First-principles data

W2SeO9 (P4/mmm) (P = 3 GPa) was studied in r2SCAN, where its theoretical band gap E_g equals 0.0 eV. Within PBEsol, a two-dimensional crystal of Ga2SeS is found to have a theoretical band gap E_g of 2.3 eV. Within HSE06, Ge2Si3 (C2/m) (+2.4% biaxial strain in the (001) plane) is found to have a theoretical band gap E_g of 0.7 eV. ZnMgTe2 (R3m) was studied in LDA (VWN), where its theoretical band gap E_g equals 1.2 eV. Within GLLB-SC, AlBAs2 (R3m) (+3.6% uniaxial strain along [1-100]) is found to have a theoretical band gap E_g of 0.3 eV. Measurements on HfSrO3 (cubic perovskite, Pm-3m) at ambient pressure find a band gap of 6.1 eV. Within rSCAN, cubic HfSrO3 (P = 6 GPa) is found to have a theoretical band gap E_g of 4.4 eV. Within HSE06+D3(BJ), TiSiN2O (Cc) (-1.2% isotropic strain within the (001) plane) is found to have a theoretical band gap E_g of 3.9 eV. Al2PSb (P3m1) (-3% strain along the [11-20] axis, no transverse cell relaxation) was studied in PBEsol, where its theoretical band gap E_g equals 0.2 eV. Within PBEsol, Cs2HgO2 (I4/mmm) (+2% biaxial strain in the (001) plane) is found to have a theoretical band gap E_g of 2.1 eV. GaAuLi2 (F-43m) was studied in WC, where its theoretical band gap E_g equals 0.0 eV. Ti3TaSi4 (Pmmm) (-3% strain along the [001] axis, no transverse cell relaxation) was studied in PBE, where its theoretical band gap E_g equals 0.0 eV. Measurements on unstrained SiO2 (amorphous, fused silica) find a band gap of 9.0 eV (298 K). Within HSE06@PBE, orthorhombic tridymite (SiO2) (C222_1) (+1.5% strain applied along the [010] axis) is found to have a theoretical band gap E_g of 7.4 eV. Within LDA, GeSi3 (P3m1) (P = 1.5 GPa) is found to have a theoretical band gap E_g of 0.2 eV. CdI2-type MgI2 (-1.6% isotropic strain within the (0001) plane) was studied in HSE03, where its theoretical band gap E_g equals 4.2 eV. Within PBEsol, WMoCO (P3m1) (keeping the TaWCO lattice) is found to have a theoretical band gap E_g of 0.0 eV. HgZn2S2Se (P3m1) was studied in HSE06, where its theoretical band gap E_g equals 1.7 eV. A sheet of HfZrTe2Se2 (+1.6% biaxial strain in its plane) was studied in HSE06, where its theoretical band gap E_g equals 0.4 eV. Experimentally, unstrained TiO2 (anatase, I41/amd) has a band gap of 3.2 eV. anatase TiO2 (-1.6% isotropic strain within the (100) plane) was studied in LDA, where its theoretical band gap E_g equals 2.0 eV. Within r²SCANh, Al2GaSb2As (P3m1) is found to have a theoretical band gap E_g of 0.4 eV. Within LDA, a two-dimensional crystal of SnSeTe is found to have a theoretical band gap E_g of 0.0 eV. HgMg2SeTe2 (I-4m2) (keeping the Cd2HgSeTe2 lattice) was studied in HSE03, where its theoretical band gap E_g equals 1.3 eV. Within PBEsol, Mn2HgCdS4 (P3m1) (keeping the CdHgZn2S4 lattice) is found to have a theoretical band gap E_g of 0.0 eV. Al2PAs (R3m) (+1.5% isotropic strain within the (0001) plane) was studied in HSE06@PBE, where its theoretical band gap E_g equals 2.2 eV. Cd3S2Se (C2/m) was studied in HSE06@PBE (remark: doubtful: the step to a band edge, which was taken from another method's bands, may not hold here), where its theoretical band gap E_g equals 0.7 eV.